| compound | symmetry | system | method | remark | result | experimental value |
|---|---|---|---|---|---|---|
| PrTiO3 | R-3c, No. 167 | +2% equibiaxial strain in (0001), other strain components zero | DFT-PBE | - | average nearest-neighbor distance 2.121 Å; shortest center-to-vertex distance in the Ti coordination polyhedron 2.023 Å; longest Ti–neighbour distance in the first coordination sphere 2.023 Å | - |
| Mn2Co4SnSb | R-3m, No. 166 | at the lattice parameters of Mn2Co4GeSb | DFT-PBE | - | net magnetic moment μ 1.4 Bohr magnetons per atom | unstrained Co2MnSn0.5Sb0.5 (alloy, Fm-3m): saturation moment per atom = 1.315 μB (5 K, SQUID) |
| Pd2Se3S | P21 | +1% uniaxial strain along [010] | rev-vdW-DF2 | - | ΔE vs. the undeformed cell 0.892 meV per atom; uniaxial stress σ (positive in tension) 1.364 GPa | - |
| Ga3AlP3As | Cm, No. 8 | biaxial ε∥ = +3%, (001) plane | DFT-PBE | - | cell volume per atom 22 Å3/atom | - |
| AuCuSn2 | P3m1 | -1.2% biaxial strain in the (0001) plane | DFT-r2SCAN | - | cell volume per atom 20 Å3/atom | - |
| trigonal Se | P3221 | +1.6% uniaxial strain along [11-20], other dimensions held | WC | - | calculated direct band gap 0.473 eV | unstrained Se (P3221): smallest direct gap = 1.95 eV (at an unstated temperature) |
| zincblende SiSn | - | - | DFT-r2SCAN | doubtful: it includes the strain energy of another functional's geometry | formation enthalpy 0.2 eV atom⁻¹ | - |
| PbSnO3 | Pm-3m, No. 221 | at the lattice parameters of PbTiO3 | DFT-HSE06 | - | calculated energy gap 4.1 eV | unstrained PbSnO3 (Fd-3m): band gap = 2.8 eV (powder, UV-vis diffuse reflectance) |
| RbCl | Pm-3m | - | RPBE | - | cell volume per atom 35 Å3/atom | RbCl (Fm-3m): volume = 35.60 Å³/atom (diffraction) |
| GeSc2SeTe3 | Imm2, No. 44 | under uniaxial strain of +1.5% in the [010] direction | PET-OMAD-S+D3(BJ) (machine-learned potential) | - | cell volume per atom 26 Å3/atom | - |
| GaAlB2N4 | Cm | +3% uniaxial strain along [001], other dimensions held | DFT-PBEsol | - | lowest zone-centre optic mode frequency (negative when imaginary) 188.9 cm-1; mean clamped-ion dielectric constant 5.256; n∞ (orientational average) 2.293 | - |
| SrLaGaO4 | I4mm | +2% uniaxial strain along [110], other dimensions held | WC | - | effective mass of electrons 0.75 m₀ | - |
| CaSrTi2O6 | P4mm, No. 99 | - | DFT-r2SCAN | doubtful | orientationally averaged effective hole mass (harmonic average) 1.363 m₀ | - |
| TiVO4 | I-4m2, No. 119 | under uniaxial strain of +1% in the [001] direction | DFT-PBE | - | a 3.759 Å; cell parameter along the c axis 9.658 Å; ρ 3.962 g/cc; average nearest-neighbor distance 1.926 Å; shortest center-to-vertex distance in the V coordination polyhedron 1.919 Å; longest V–neighbour distance in the first coordination sphere 1.959 Å | - |
| rhombohedral double perovskite Ba2BiTaO6 | - | +3% equibiaxial strain in (10-10), other strain components zero | DFT-PBE | - | calculated energy gap 2.6 eV | Ba2BiTaO6 (R-3): band gap = 3.2 eV (film, 40 nm, optical absorption) |
| Ba2Sb | I4/mmm, No. 139 | +1.8% shear deformation between [110] and [001] | DFT-PBE | - | average nearest-neighbor distance 3.582 Å; shortest center-to-vertex distance in the Sb coordination polyhedron 3.544 Å; longest Sb–neighbour distance in the first coordination sphere 3.879 Å | - |
| ZrSn2PtTe8 | C2/m | - | DFT-PBEsol | - | formation enthalpy -0.3 eV atom⁻¹ | - |
| ZnGeTi2O6 | R3, No. 146 | - | mBJ | - | calculated energy gap 1.8 eV | - |
| In4GaAlAs6 | P3m1, No. 156 | - | PET-MAD-S 1.6 (machine-learned potential) | - | B0 59 GPa | - |
| NbSiC2 | P3m1 | - | PET-OMat-S (machine-learned potential) | - | B0 186 GPa | - |
| Co3PtSi4 | R3, No. 146 | - | DFT (LDA) | doubtful: it includes the strain energy of another functional's geometry | formation enthalpy -0.6 eV atom⁻¹ | - |
| MgHg2Se3 | Immm, No. 71 | - | DFT-PBEsol | - | ρ 8.208 g/cc; average nearest-neighbor distance 2.766 Å; a 4.002 Å; unit-cell parameter b 5.544 Å; cell parameter along the c axis 12.08 Å; mean Hg-site bond distance (CN = 6) 2.844 Å | - |
| 4H-SnS2 | P63mc | - | HSEsol | - | calculated direct band gap 2.154 eV | SnS2 (CdI2 type, P-3m1): smallest direct gap = 2.88 eV (single crystal, forbidden direct transitions, optical absorption) |
| rhombohedral AgBiSe2 | R-3m | +3.6% uniaxial strain along [11-20] | MACE-MPA-0 (machine-learned potential) | - | cell volume per atom 26 Å3/atom | unstrained AgBiSe2 (R-3m): volume = 24.77 Å³/atom (diffraction) |